1. TiTaSi4 (P21/m), P21/m site ordering, fraction of unlike pairs = 33%: DFT (LDA) volume 14.1 Å³/atom
2. V3S2Se4, two-dimensional crystal, keeping the Sn3S2Se4 lattice: DFT (LDA) (remark: doubtful) work function 5.55 eV
3. Ba2CaWS6 (I4/m): DFT (PBEsol) computed band gap 0.29 eV
4. BaPbZr2O6 (Pmm2): RPBE computed band gap 3.37 eV
5. LaBiAl2O6 (R32): HSE06@PBE computed smallest direct gap 3.955 eV
6. TaNb2VO10 (Pm): PET-OMAD-S (machine-learned potential) (remark: without LO-TO splitting) highest zone-center phonon frequency 974 cm-1
7. CuInSiO4 (I212121), pressurized to 3 GPa: DFT (PBEsol) volume 11.4 Å³/atom
8. Co5Cu (P-3m1): MACE-MPA-0 (machine-learned potential) volume 11.1 Å³/atom
9. Cd7S5Se2 (R3m), uniaxially strained by -1% along [1-100]: Stillinger-Weber (force field) energy relative to the unstrained cell 0.787 meV/atom, uniaxial stress, positive in tension -0.982 GPa
10. rock-salt ZnO (Fm-3m), +0.5% biaxial strain in the (001) plane: DFT (LDA) volume 9.4 Å³/atom; vs expt.: unstrained ZnO (P63mc): volume = 11.80 Å³/atom (diffraction)
11. alpha-Al: PET-MAD-S 1.6 (machine-learned potential) bulk modulus 83 GPa; vs expt.: bulk modulus = 76 GPa (polycrystal, average value)
12. FeSe (Cmme), +1.2% biaxial strain parallel to (001): rev-vdW-DF2 lattice constant a 5.147 Å, lattice constant b 5.242 Å, lattice constant c 5.504 Å, density 6.031 g/cm³, mean distance to the nearest neighbour 2.333 Å, shortest distance from Se to its first shell of neighbours 2.333 Å; vs expt.: FeSe (Cmme): a = 5.309, b = 5.331, c = 5.487 Å (50 K, neutron powder diffraction, on the paper's own axes); unstrained FeSe (P4/nmm): density = 6.7 g/cm³ (300 K)
13. KLiO (I4/mmm): DFT (PBEsol) computed band gap 1.58 eV
14. Bi2ScIn3N6 (C2): DFT (PBEsol) volume 13.8 Å³/atom
15. Sr2NbTiO6 (P4/mmm): MACE-MPA-0 (machine-learned potential) formation energy -3.12 eV/atom
16. PbBi (P4/mmm): DFT (PBEsol) bulk modulus 51 GPa